DFT results

[r2SCAN+U] orthorhombic Fe₄O₅ (iron oxide) in #63: local spin moment on Fe = 3.96 μ_B, local spin moment on O = 0.07 μ_B
[HSEsol] Fe2SiO4 in Pnma: local spin moment on Fe = 3.46 μ_B [lab value: ordered moment = 4 μB (fayalite, for Fe, 10 K, M2 site, neutron diffraction)]
[r2SCAN] yttrium iron garnet (Fe₅Y₃O₁₂): local spin moment on Fe = 3.83 μ_B [lab value: ordered moment = 3.75 μB (garnet, for Fe, octahedral (a) site, polarized neutron diffraction)]
[BLYP] CaFe4Sb12 in Im-3: local spin moment on Fe = 0.96 μ_B
[HSE06] rhombohedral FeBiO₃: local spin moment on Fe = 3.93 μ_B [lab value: ordered moment = 3.8 μB (for Fe, approximate)]
[HSE06+D3] hexagonal FeGe: local spin moment on Fe = 2.83 μ_B [lab value: ordered moment = 1.7 μB (for Fe, roughly)]
[AM05] terbium iron garnet (Fe₅Tb₃O₁₂) (remark: 4f moments left out): local spin moment on Fe = 3.44 μ_B